Simulation summary

When HfSe2 (P-3m1) is measured, the smallest direct gap is 2.02 eV (1T, reflectivity).
Q: What does DFT-PBE give for 1T-HfSe2 in P-3m1?
A: The theoretical smallest direct gap is 1.380 eV.

Q: What does DFT-HSE06 give for the (11-20) surface of Ag2LiCl2Br in P3m1 (3.8 Å film)?
A: The ionization potential is 7.2 eV.

Q: What does DFT-PBEsol give for ordered GeTe0.5S0.5 in Pm, monoclinic?
A: The volume is 24 Å³/atom.

As measured, bulk AgInTe2 (chalcopyrite, I-42d) has a band gap of 0.96 eV.
Task: estimate the DFT-PBE result for a (110)-oriented surface of silver indium telluride AgInTe2 in I-42d, tetragonal (slab thickness = 9.1 Å).
Answer: theoretical band gap 1.0 eV

Q: What does DFT-PBE give for the (100) surface of Li2AgSb in Cmcm (4.0 Å film)?
A: The mean distance to the nearest neighbour is 2.661 Å, the distance between the film's outermost nuclei is 2.603 Å and the shortest distance between two atoms is 2.603 Å.

Task: estimate the PBEsol+D3(BJ) result for a sheet of Sb2Se2S (remark: doubtful).
Answer: electron affinity 4.4 eV

Q: What does DFT-PBE give for a (11-20) surface slab of strontium germanide SrGe2 (~8 Å thick, outermost Sr replaced by La)?
A: The theoretical band gap is 0.0 eV.

Task: estimate the DFT-PBEsol result for a (11-20)-oriented surface of ordered Mg0.2Cd0.2Zn0.6Se in R3m, rhombohedral (slab thickness = 8.2 Å).
Answer: ionization potential 5.9 eV

In the lab, bulk Si3N4 (c (cubic), Fd-3m) shows a band gap of 4.8 eV.
Q: What does RPBE give for a (0001)-oriented surface of β-Si3N4 in P63/m, hexagonal (slab thickness = 4.4 Å)?
A: The theoretical smallest direct gap is 1.291 eV.

Q: What does DFT-PBE give for a (001)-oriented surface of tantalum boride TaB in Fm-3m, cubic (slab thickness = 9.2 Å)?
A: The surface energy is 2.1 J/m2.

Task: estimate the PBE+D3(BJ) result for epsilon-InSe in P-6m2.
Answer: volume 29 Å³/atom

Q: What does DFT-PBE give for the lanthanum yttrium aluminum oxide LaY3Al4O12 in Im-3m, cubic (remark: doubtful: the cell and its end members may not have kept one structure)?
A: The energy of mixing from LaAlO3 and YAlO3 in the Pm-3m structure is 2.974 meV/atom.

Task: estimate the DFT (LDA) result for an atomically thin sheet of WSeTe in Pnnm, orthorhombic (2-layer stack) (remark: doubtful).
Answer: electron effective mass 0.52 m_e

Q: What does rev-vdW-DF2 give for the cobalt nickel iodide CoNiI4 in C2/m, monoclinic?
A: The volume is 28 Å³/atom.

Task: estimate the DFT-PBE result for a cobalt-on-cadmium substitution in palladium cadmium selenide Pd5CdSe in P4/mmm, tetragonal (substituted fraction x = 1/4).
Answer: substitution energy 1.9 eV

Task: estimate the DFT-PBEsol result for ordered Sc0.5In0.5N in R-3m, rhombohedral.
Answer: lattice constant a 3.252 Å and lattice constant c 15.57 Å